## ST12 Ge
DFT (LDA) results
mean atomic volume: 19.8 Å3/atom
experimental value: volume = 20.45 Å³/atom (diffraction)

## CrS2 (space group P-3m1)
DFT-r2SCAN results
DOS within ~0.4 eV of E_F: 0.540 states/eV per atom
spin polarisation in the vicinity of the Fermi level: 70.90 %
maximum site-projected spin moment: 2.544 μB

## Al5C3N (space group P63mc), +1% strain along [11-20], no Poisson relaxation
r2SCAN+D3(BJ)-ATM results
⟨ε_∞⟩: 6.511
long-wavelength refractive index n_∞ averaged over polarisation directions: 2.552

## Mg7S3Te4 (space group Imm2)
DFT-r2SCAN results
heat of formation: -1.27 eV per atom

## B7N5P2 (space group I-4m2), at a pressure of 5 GPa
DFT-PBEsol results
mean atomic volume: 7.2 Å3/atom

## SnTa5 (space group Cmmm)
DFT-HSE06 results
heat of formation: -0.10 eV per atom

## N2SeZr2 (space group P63/mmc), -0.5% isotropic strain within the (0001) plane
DFT-r2SCAN results
strain energy: 0.785 meV/atom
⟨σ_∥⟩ (tension positive): -1.686 GPa

## Sr2Zn3O5 (space group Immm)
DFT-HSE06 results
heat of formation: -1.94 eV per atom